- hexagonal scandium copper germanide ScCuGe in P-62m: r2SCAN meta-GGA dν/dP of the highest-wavenumber mode 3.4 cm-1/GPa, −∂ln ν/∂ln V for the topmost phonon mode 1.34, lowest mode Grüneisen constant from 50 cm-1 upwards 1.2, B 113 GPa
- hexagonal sodium cobalt sulfide Na6CoS4 in P63mc: r2SCAN meta-GGA dν/dP of the highest-wavenumber mode 8.7 cm-1/GPa, −∂ln ν/∂ln V for the topmost phonon mode 0.98, lowest mode Grüneisen constant from 50 cm-1 upwards 0.2, B 35 GPa
- L12 TiPt3 in Pm-3m: r2SCAN meta-GGA dν/dP of the highest-wavenumber mode 2.1 cm-1/GPa, −∂ln ν/∂ln V for the topmost phonon mode 3.10, lowest mode Grüneisen constant from 50 cm-1 upwards 3.1, B 258 GPa
- triclinic NiBiO3: r2SCAN+U dν/dP of the highest-wavenumber mode 2.5 cm-1/GPa, −∂ln ν/∂ln V for the topmost phonon mode 0.53, lowest mode Grüneisen constant from 50 cm-1 upwards -2.1, B 120 GPa
- orthorhombic titanium iron phosphide TiFeP in Pnma: r2SCAN meta-GGA dν/dP of the highest-wavenumber mode 3.9 cm-1/GPa, −∂ln ν/∂ln V for the topmost phonon mode 1.59, lowest mode Grüneisen constant from 50 cm-1 upwards 0.95, B 166 GPa
- Ba3Y2Cu2PtO10 in C2/m: r2SCAN meta-GGA dν/dP of the highest-wavenumber mode 5.8 cm-1/GPa, −∂ln ν/∂ln V for the topmost phonon mode 1.05, lowest mode Grüneisen constant from 50 cm-1 upwards 0.59, B 114 GPa
- La2O2Se in P-3m1: r2SCAN meta-GGA dν/dP of the highest-wavenumber mode 1.8 cm-1/GPa, −∂ln ν/∂ln V for the topmost phonon mode 0.46, lowest mode Grüneisen constant from 50 cm-1 upwards 0.46, B 97 GPa
- monoclinic titanium vanadium oxide Ti4V2O9 in Cc: r2SCAN+U dν/dP of the highest-wavenumber mode 2.4 cm-1/GPa, −∂ln ν/∂ln V for the topmost phonon mode 0.70, lowest mode Grüneisen constant from 50 cm-1 upwards -0.1, B 197 GPa
- rhombohedral Sb4Te3 in R-3m: r2SCAN+rVV10 dν/dP of the highest-wavenumber mode 0.3 cm-1/GPa, −∂ln ν/∂ln V for the topmost phonon mode 0.05, lowest mode Grüneisen constant from 50 cm-1 upwards -0.01, B 31 GPa
- L1₁-ordered CuPt: r2SCAN meta-GGA dν/dP of the highest-wavenumber mode 3.0 cm-1/GPa, −∂ln ν/∂ln V for the topmost phonon mode 2.70, lowest mode Grüneisen constant from 50 cm-1 upwards 2.3, B 217 GPa
- AlB2-type TaB2 in P6/mmm: r2SCAN meta-GGA dν/dP of the highest-wavenumber mode 3.7 cm-1/GPa, −∂ln ν/∂ln V for the topmost phonon mode 1.43, lowest mode Grüneisen constant from 50 cm-1 upwards 1.43, B 315 GPa; vs observed: bulk modulus 336.3 GPa (AlB2-type hexagonal, powder, equation of state from high-pressure X-ray diffraction)
- monoclinic Ti-W compound TiW in P21/m: r2SCAN meta-GGA dν/dP of the highest-wavenumber mode 2.2 cm-1/GPa, −∂ln ν/∂ln V for the topmost phonon mode 1.68, lowest mode Grüneisen constant from 50 cm-1 upwards 0.7, B 199 GPa